| crystal | symmetry | case | functional | remark | result | measured |
|---|---|---|---|---|---|---|
| Ag1 P2 | P2_1/c | +2% biaxial strain in the (001) plane | PET-MAD-S 1.6 (machine-learned potential) | - | volume 19.3 Å³ per atom | unstrained Ag1 P2 (P21/c): volume = 18.76 Å³/atom (diffraction) |
| Ga3 Hf3 Ti2 | P6_3/mcm | -0.8% biaxial strain in the (0001) plane | GGA-PBEsol | - | net spin moment 0.09 μ_B/atom | - |
| ScSb3SeTe5 | - | sheet | HSEsol | - | calculated lowest direct band-gap energy E_dir 1.517 eV | - |
| ordered Hf0.5Ti0.5S1.75Se0.25 | Cm | - | PET-MAD-S 1.6 (machine-learned potential) | - | B0 47 GPa | - |
| As1 Br1 Mg2 | R3m | at 2 GPa | GGA-PBE | - | unit-cell parameter a 4.357 Å; c 20.13 Å; D_calc 3.062 g/cm^3; average nearest-neighbor distance 2.547 Å | - |
| O3 Sn2 Zn1 | - | 2D form | HSE | - | calculated lowest direct band-gap energy E_dir 3.108 eV | - |
| Ag1 Al1 S1 Se1 | I2_12_12_1 | - | GGA-PBEsol | without LO-TO splitting | highest optical phonon frequency at Γ 421 cm-1 | - |
| Pb2SSe | P4/mmm | +1.2% biaxial strain in the (110) plane | LDA | - | volume 26.8 Å³ per atom | - |
| O4 Sn3 Zn1 | - | 2D form, +4.5% biaxial strain in its plane | r²SCAN+rVV10 | doubtful | electron affinity 2.71 eV | - |
| Li2 Mg1 O6 Si2 | R-3 | at 12 GPa | HSE06@PBE | - | calculated lowest direct band-gap energy E_dir 8.767 eV | - |
| La1 Lu1 O3 | P3m1 | +1% uniaxial strain along [0001] | GGA-PBEsol | - | unit-cell parameter a 3.739 Å; c 5.931 Å; D_calc 8.368 g/cm^3; average nearest-neighbor distance 2.273 Å; minimum first-shell distance around Lu 2.153 Å; longest Lu bond length in the first coordination shell 2.191 Å | - |
| O5 Ta2 | Pmmn | -0.5% biaxial strain in the (010) plane | GGA-PBE | - | unit-cell parameter a 3.850 Å; cell length b 13.18 Å; c 3.886 Å; D_calc 7.441 g/cm^3; average nearest-neighbor distance 1.933 Å; minimum first-shell distance around Ta 1.904 Å | unstrained O5 Ta2 (rhombic): density = 8.2 g/cm³ |
| Ga1 N1 | - | -1.5% biaxial strain in the (11-20) plane | GGA-PBE | - | lowest optical-branch frequency at the BZ center (negative for an imaginary mode) 134.2 cm-1 | - |
| C2 Si1 Zr1 | P6_3mc | +1.5% biaxial strain in the (0001) plane, other dimensions held | GLLB-SC | - | calculated energy gap 1.95 eV | - |
| Cd1 F2 | P4_2/mnm | +2.4% biaxial strain in the (001) plane | GGA-PBEsol | - | unit-cell parameter a 5.243 Å; c 3.436 Å; D_calc 5.288 g/cm^3; average nearest-neighbor distance 2.245 Å; minimum first-shell distance around Cd 2.245 Å; longest Cd bond length in the first coordination shell 2.263 Å | unstrained Cd1 F2 (Fm-3m): density = 6.33 g/cm³ (298 K) |
| Al2 As5 B2 Ga1 | Imm2 | -1% uniaxial strain along [100] | r²SCAN | - | longest As bond length in the first coordination shell 2.408 Å; mean transverse normal strain 0.185 % | - |
| Ag5 Cu1 In2 | Pmm2 | +1% uniaxial strain along [010] | GGA-PBE | - | unit-cell parameter a 4.769 Å; cell length b 5.960 Å; c 5.151 Å; D_calc 9.442 g/cm^3; average nearest-neighbor distance 2.912 Å; minimum first-shell distance around In 2.896 Å | - |
| F2 V1 | P4_2/mnm | +1% biaxial strain in the (001) plane | WC | - | electron band mass 0.57 m_e | - |
| ordered Cd0.5Zn0.5Te | P3m1 | - | GGA-PBEsol | - | volume 31.1 Å³ per atom | - |
| Cu1 Li1 Na2 Te2 | P-6m2 | - | r²SCAN+D3(BJ)-ATM | - | electron band mass 0.13 m_e | - |
| Mo1 S6 W2 | Cm | +1.2% biaxial strain in the (001) plane | GFN1-xTB (tight binding) | - | volume 17.4 Å³ per atom | - |
| Ga2 Pb1 Te4 | I-4m2 | - | GGA-PBE | - | formation energy from the elements -0.09 eV/atom | - |
| ordered Hf0.5Zr0.5SiS4 | I-4m2 | - | GGA-PBE | - | lowest optical-branch frequency at the BZ center (negative for an imaginary mode) -59.11 cm-1 | - |
| Cd2 Te3 Zn1 | Cc | - | revPBE+D3(BJ) | doubtful: it includes the strain energy of another functional's geometry | relative energy E_rel (reference: Imm2 ordering) -1.790 meV/atom | - |
| Ga1 Mn3 N1 | Pm-3m | - | GGA-PBE | - | net spin moment 0.62 μ_B/atom | - |
| Ti2CSi | R-3m | -1.6% biaxial strain in the (0001) plane | SevenNet-l3i5 (machine-learned potential) | - | volume 12.7 Å³ per atom | - |
| Co2 Si6 Zr1 | P-3m1 | - | GGA-PBE | - | unit-cell parameter a 3.689 Å; c 11.25 Å; D_calc 4.731 g/cm^3; average nearest-neighbor distance 2.343 Å; minimum first-shell distance around Zr 2.754 Å; longest Zr bond length in the first coordination shell 3.037 Å | - |
| Fe1 Mn1 Pt6 | P4/mmm | - | GGA-PBEsol | - | net spin moment 1.07 μ_B/atom | - |
| Hf3 N8 Si3 | R3 | - | TPSS | - | electron band mass 1.02 m_e | - |
| Hf2SSeTe2 | P3m1 | P3m1 order with 20% unlike pairs | PBE+D3(BJ) | - | DOS near EF (about ±0.4 eV) 0.221 states/eV per atom | - |
| ordered Cd0.625Zn0.375Te | Cm | - | GGA-PBE | - | electron band mass 0.06 m_e | - |
| A15 V3Ge | - | +2% uniaxial strain along [111] | GGA-PBEsol | - | volume 13.2 Å³ per atom | unstrained V3Ge (Pm-3n): volume = 13.65 Å³/atom (diffraction) |